How well do first-principles methods describe RbEr2Cu3Se5 (Cmcm)?

Volume
- calculated, r2SCAN+rVV10: 22.24 Å³/atom
- calculated, r²SCAN: 22.71 Å³/atom
- expt.: 22.87 Å³/atom (diffraction)